{"compound": "W6Mo intermetallic", "space_group": "No. 69", "system": "+1% equibiaxial strain in (010)", "method": "PET-OMat-S (machine-learned potential)", "energy relative to the unstrained cell [meV/atom]": 4.862, "mean in-plane stress, positive in tension [GPa]": 4.740}
{"compound": "Sn4SSeTe2", "space_group": "C2/m", "method": "DFT (LDA)", "mean distance from the Sn site to its 6 nearest neighbours [Å]": 3.012}
{"compound": "indium aluminum phosphide In3Al2P5", "space_group": "No. 160", "method": "DFT-PBE", "lattice constant a [Å]": 4.081, "lattice constant c [Å]": 50.08, "density [g/cm³]": 3.816, "mean distance to the nearest neighbour [Å]": 2.455, "shortest distance from In to its first shell of neighbours [Å]": 2.535, "longest distance from In to its first shell of neighbours [Å]": 2.585}
{"compound": "cubic GaMn3", "space_group": "No. 225", "system": "+1.5% axial strain in the [110] direction", "lab value": "unstrained GaMn3 (tetragonal, I4/mmm): density = 7184 kg/m³ (300 K, from X-ray cell)", "method": "DFT-PBEsol", "density [g/cm³]": 8.375, "mean distance to the nearest neighbour [Å]": 2.470, "shortest distance from Mn to its first shell of neighbours [Å]": 2.470, "longest distance from Mn to its first shell of neighbours [Å]": 2.475, "mean transverse strain [%]": -0.595}
{"compound": "W4S5Se3", "space_group": "No. 6", "method": "optB88-vdW", "computed smallest direct gap [eV]": 1.349}
{"compound": "strontium chromium oxide SrCrO4", "space_group": "No. 141", "lab value": "SrCrO4 (P21/c): band gap = 2.44 eV (powder, UV-visible diffuse reflectance)", "method": "hybrid DFT (HSE06)", "computed band gap [eV]": 3.8}
{"compound": "zinc blende SnGe", "method": "PW91", "remark": "doubtful", "density of states within about 0.2 eV of the Fermi level [states/eV per atom]": 0.054}
{"compound": "potassium lanthanum niobium oxide KLaNb2O6", "space_group": "No. 123", "method": "vdW-DF-cx", "remark": "doubtful: it includes the strain energy of another functional's geometry", "energy of formation [eV/atom]": -3.1}
{"compound": "BaSrZr2O6", "space_group": "Fm-3m", "system": "+1.12% shear strain between [110] and [001]", "method": "DFT-PBEsol", "energy relative to the unstrained cell [meV/atom]": 0.471, "shear stress [GPa]": 0.925}
{"compound": "MgCdTe2", "space_group": "R3m", "method": "DFT-PBEsol", "hole mass (harmonic mean over directions) [m_e]": 0.256}
{"compound": "TiWRuPt intermetallic", "space_group": "No. 99", "method": "PET-OMat-S (machine-learned potential)", "lowest optical phonon at the zone centre (negative if imaginary) [cm⁻¹]": 93.65}
{"compound": "tungsten molybdenum nitride WMo5N6", "space_group": "No. 164", "method": "DFT-PBE", "lattice constant a [Å]": 2.854, "lattice constant c [Å]": 17.13, "density [g/cm³]": 10.28, "mean distance to the nearest neighbour [Å]": 2.174}
{"compound": "Zr2TiMoN4", "space_group": "I-4m2", "system": "-2% biaxial strain in the (001) plane", "method": "DFT (LDA)", "density of states within about 0.2 eV of the Fermi level [states/eV per atom]": 0.540}
{"compound": "indium aluminum nitride In2AlN3", "space_group": "No. 119", "method": "GLLB-SC", "hole mass (harmonic mean over directions) [m_e]": 0.241}
{"compound": "Li3Sb", "space_group": "Fm-3m", "system": "+2.4% biaxial strain in the (111) plane", "method": "DFT-PBE", "mean electron mass [m_e]": 0.35}
{"compound": "indium scandium nitride In5ScN6", "space_group": "No. 157", "system": "lattice fixed to that of In5AlN6", "method": "DFT-PBEsol", "elastic constant C33 [GPa]": 237.3, "elastic constant C44 [GPa]": 42.91, "Poisson's ratio (Hill average)": 0.377, "longitudinal speed of sound in a polycrystal [km/s]": 5.900, "transverse speed of sound in a polycrystal [km/s]": 2.624, "elastic Debye temperature [K]": 361.5}